Simulation summary

ordered Sn0.5Ge1.5Pb3 (I-4m2), (001) in-plane biaxial strain of -1.5%
functional: DFT-r2SCAN
volume: 35 Å³ per atom

CdHgZn3Se5 (Imm2), +3% biaxial strain in the (001) plane
functional: MACE-MPA-0+D3(BJ) (machine-learned potential)
volume: 26 Å³ per atom

AsFCl2 (Cm), under 1 GPa
functional: optB88-vdW
mean electron effective mass: 0.83 electron masses

Ni2AuSn2 (P3m1)
functional: DFT-PBEsol
density of states within about 0.2 eV of the Fermi level: 0.407 states/eV per atom

Ti3VMo4Pd4 (I4mm)
functional: DFT-PBEsol
volume: 15 Å³ per atom

Cu2ZnSnS4 (Ama2)
functional: PET-OMat-S (machine-learned potential)
volume: 21 Å³ per atom
measured: Cu2ZnSnS4 (I-4): volume = 20.02 Å³/atom (293 K, diffraction)

ZrTa3Sn2 (Fmm2)
functional: OFR2
remark: doubtful: it includes the strain energy of another functional's geometry
formation energy: 0.1 eV per atom

TiSn3SSe7 (Pm), (001) in-plane biaxial strain of -2.4%
functional: r²SCAN+D3(BJ)
reflectance at 589 nm: 28.98 %
refractive index at 589 nm: 3.088
extinction coefficient at 589 nm: 0.825
refractive index at 193 nm: 2.031
extinction coefficient at 193 nm: 2.370

Zn7Sn (Fm-3m)
functional: DFT-r2SCAN
density: 7.414 g/cm³
mean distance to the nearest neighbour: 2.836 Å
lattice constant a: 8.023 Å
mean distance from the Zn site to its 12 nearest neighbours: 2.836 Å

Y4Au3Sb (I4/mmm)
functional: DFT-PBEsol
volume: 23 Å³ per atom

SrSiF6 (R-3)
functional: DFT (LDA)
calculated band gap: 7.7 eV

Si2HCl5 (P21/c)
functional: DFT (LDA)
remark: doubtful: it includes the strain energy of another functional's geometry
formation energy: -1.1 eV per atom

CoAu3In3Sn (Pmm2), NM calculation
functional: DFT (LDA)
remark: doubtful: it includes the strain energy of another functional's geometry
energy relative to the ferromagnetic start: 4.21 meV per Co atom

ZrMnZn3Hg (R3m), uniaxial strain ε = +1.6% along [0001]
functional: DFT-r2SCAN
remark: doubtful
energy relative to the unstrained cell: 1.261 meV/atom
uniaxial stress, positive in tension: 1.259 GPa

LiSbS2 (Pnma)
functional: rev-vdW-DF2
formation energy: -0.8 eV per atom

Sr2TeSe2 (I4/mmm)
functional: DFT-HSE06
lattice constant a: 4.327 Å
lattice constant c: 16.60 Å
density: 4.923 g/cm³
mean distance to the nearest neighbour: 2.942 Å
shortest distance from Te to its first shell of neighbours: 2.828 Å
longest distance from Te to its first shell of neighbours: 2.828 Å

ordered Co3Al0.5Ga0.5 (P4/mmm), (110) in-plane biaxial strain of +1.5%
functional: DFT-PBEsol
calculated band gap: 0.0 eV

Ba4Sb2S (I4/mmm)
functional: DFT-PBEsol
volume: 42 Å³ per atom

Ti2CoPtSi2 (R3m)
functional: HISS
calculated band gap: 0.0 eV

BaRhWO6 (P312)
functional: WC
net magnetic moment: 0.1 μB per atom

ordered Ba0.5Ca0.5F (R-3m)
functional: DFT (LDA)
formation energy: -3.3 eV per atom

α-Pt2Si, uniaxial strain ε = -1% along [110]
functional: DFT-PBEsol
volume: 15 Å³ per atom
measured: unstrained Pt2Si (I4/mmm): volume = 15.49 Å³/atom (diffraction)

ZrSeS (P-4m2), +0.5% uniaxial strain along [100]
functional: DFT-r2SCAN
volume: 25 Å³ per atom

Mg6Ni8ZnCd (Cmmm)
functional: MACE-MPA-0 (machine-learned potential)
remark: doubtful: it relaxed to a cell whose proportions differ from the given one's by over 8%
bulk modulus: 92 GPa